Task: estimate the r2SCAN result for ErNiRh2B (P4/mmm).
Answer: share of the positive part of the expansion at 300 K that modes with a negative Grüneisen parameter cancel, by r2SCAN 0.00 %, mean linear thermal expansion at 300 K in the full quasi-harmonic approximation by r2SCAN 8.8 10⁻⁶/K and thermal stress on silicon for each kelvin (from the expansion by r2SCAN) 1.89 MPa/K

Task: estimate the r2SCAN result for SrCaLaBiO<sub>6</sub> (Pc).
Answer: hydrostatic piezoelectric coefficient 1.4 pC/N, largest piezoelectric shear coefficient 3.9 pC/N and largest coupling of a shear thickness vibration 0.4 %

Q: What does r2SCAN+rVV10, with HSE06's ε∞ give for Gd<sub>3</sub>FeO<sub>6</sub> (Cmc2<sub>1</sub>)?
A: The highest vibration at Γ, with the longitudinal shift is 677 cm⁻¹ and the total width of the hyperbolic ranges is 270 cm⁻¹.

Task: estimate the AMSET without the carriers' screening of phonons (r2SCAN's bands fitted to HSE06's, with spin-orbit coupling) result for Bi<sub>4</sub>Te<sub>5</sub>S (R-3m) (temperature: 600, bands: hse06, carriers: holes, doping: 19).
Answer: mobility of holes at 600 K by AMSET 19 cm²/(V s), mobility of holes at 600 K by AMSET along the second-best axis 24 cm²/(V s), share of polar phonons in the pure crystal's scattering of holes at 600 K 86 %, rate at which polar phonons scatter holes in the pure crystal at 600 K 134.8 per ps, mobility with 10¹⁹ holes per cm³ at 600 K by AMSET 19 cm²/(V s) and conductivity with 10¹⁹ holes per cm³ at 600 K by AMSET 72 S/cm

Q: What does Boltzmann equation in PET-MAD, on a structure that the potential relaxed and DFT didn't, with Cd's mass set to 200.6 give for stannite Cu<sub>2</sub>CdSiTe<sub>4</sub> (I-42m) (temperature: 300, mass of: Cd, mass: 200.6)?
A: The share of the lattice thermal conductivity that is tunnelling between modes at 300 K by the Boltzmann equation in a learned potential, with one element's mass changed is 2.02 %, the share of the heat-carrying phonons' scattering that is by four-phonon collisions at 300 K by the Boltzmann equation in a learned potential, with one element's mass changed is 14.3 %, the free path beyond which half of the heat is carried at 300 K by the Boltzmann equation in a learned potential, with one element's mass changed is 129.3 nm, the lattice thermal conductivity along a at 300 K by the Boltzmann equation in a learned potential, with one element's mass changed is 4.11 W/(m K), the lattice thermal conductivity along b at 300 K by the Boltzmann equation in a learned potential, with one element's mass changed is 4.11 W/(m K) and the lattice thermal conductivity along c at 300 K by the Boltzmann equation in a learned potential, with one element's mass changed is 3.76 W/(m K).

Task: estimate the PBE0 result for PbZrO<sub>4</sub> (I4<sub>1</sub>/a) (remark: without LO-TO splitting).
Answer: top optical phonon 687 cm-1

Q: What does r2SCAN, from the Fermi surface give for Ba<sub>4</sub>Nb<sub>14</sub>O<sub>23</sub> (Cmmm)?
A: The mean plasma frequency is 1.96 eV.

Task: estimate the r2SCAN result for Sm2AlGe6 (C2/m).
Answer: energy of formation -0.48 eV/atom

Task: estimate the r2SCANh result for GaSiO<sub>3</sub> (P-31m).
Answer: computed band gap 5.46 eV

Task: estimate the HSE06 result for ScGaO3 (Pna21).
Answer: computed least direct gap 5.41 eV

Q: What does r2SCAN+rVV10 give for the (01-12) facet of Y<sub>2</sub>TeS<sub>2</sub> (P-3m1)?
A: The surface energy is 0.67 J/m2.

Q: What does r2SCAN give for Ba2Sc2(B2O5)(BO3)2 (C2/c)?
A: The volume is 12.3 Å³/atom.
When it is measured, the volume is 12.30 Å³/atom (diffraction).

Task: estimate the perturbation theory (r2SCAN) result for Ga2SbP (I-42d).
Answer: electronic permittivity, as AMSET was given it 12.1

Q: What does r2SCAN+U give for infinite-layer barium cuprate?
A: The bulk modulus is 111 GPa.
In the lab, BaCuO2 (Im-3m) shows a bulk modulus of 114 GPa.

Task: estimate the r2SCAN+rVV10 result for K<sub>2</sub>Si<sub>2</sub>S<sub>5</sub> (C2/c).
Answer: density 2.14 g/cm³, energy above competing phases -43 meV/atom and cohesive energy 4.15 eV/atom

Task: estimate the r2SCAN result for Lu6WO12 (R-3).
Answer: electronic permittivity 4.38, lowest optical vibration at Γ 81 cm⁻¹ and highest vibration at Γ, with the longitudinal shift 802 cm⁻¹

Q: What does Meep, on r2SCAN give for Mn6Ru2H (I4/mmm)?
A: The wire-grid extinction ratio at 193 nm is 10.5 dB and the wire-grid transmittance at 193 nm is 26 %.

Task: estimate the r2SCAN result for ScZr<sub>2</sub>N<sub>3</sub> (Immm).
Answer: spread of the superconducting gap over the Fermi surface in r2SCAN, with any correction for spin-orbit coupling 54 %, London penetration depth without defects in r2SCAN, with any correction for spin-orbit coupling 35 nm, coherence length without defects in r2SCAN, with any correction for spin-orbit coupling 241 nm, product of λ and the phonons' mean square energy in r2SCAN, with any correction for spin-orbit coupling 1035 meV² and logarithmic mean energy of the phonons that couple in r2SCAN, with any correction for spin-orbit coupling 36.9 meV

Q: What does r2SCAN+rVV10 give for the (102) facet of LaInO (P4/nmm)?
A: The work function is 2.87 eV.

Task: estimate the Boltzmann equation in r2SCAN+rVV10, with S's mass set to 79 result for AgZnInS<sub>3</sub> (Cm) (temperature: 300, mass of: S, mass: 79.0).
Answer: share of the lattice thermal conductivity that is tunnelling between modes at 300 K by the Boltzmann equation in r2SCAN, with one element's mass changed 6.14 %, share of the heat-carrying phonons' scattering that is by four-phonon collisions at 300 K by the Boltzmann equation in r2SCAN, with one element's mass changed 32.3 %, free path beyond which half of the heat is carried at 300 K by the Boltzmann equation in r2SCAN, with one element's mass changed 20.4 nm, lattice thermal conductivity along a at 300 K by the Boltzmann equation in r2SCAN, with one element's mass changed 1.58 W/(m K), lattice thermal conductivity along b at 300 K by the Boltzmann equation in r2SCAN, with one element's mass changed 2.19 W/(m K) and lattice thermal conductivity along c at 300 K by the Boltzmann equation in r2SCAN, with one element's mass changed 1.37 W/(m K)

Task: estimate the r2SCAN+rVV10 result for the (0001) surface of KCu4Sb2 (R-3m).
Answer: surface energy 0.51 J/m2

Task: estimate the r2SCAN result for TbCuS2 (P21/c).
Answer: electron-phonon coupling λ with 0.05 holes per atom in r2SCAN 0.268, logarithmic mean energy of the phonons that couple with 0.05 holes per atom in r2SCAN 15.7 meV, superconducting temperature by anisotropic theory with 0.05 holes per atom in r2SCAN 0.0 K and superconducting temperature with 0.05 holes per atom in r2SCAN 0.0 K

Task: estimate the HSE06 result for aluminum vanadate (P-1).
Answer: computed band gap 4.72 eV

Q: What does r2SCAN with independent particles and HSE06's gap, at 589 nm give for sodium indate (R-3m)?
A: The birefringence at 589 nm, if that lies below the direct gap is 0.076 and the refractive index at 589 nm, if that lies below the direct gap is 1.88.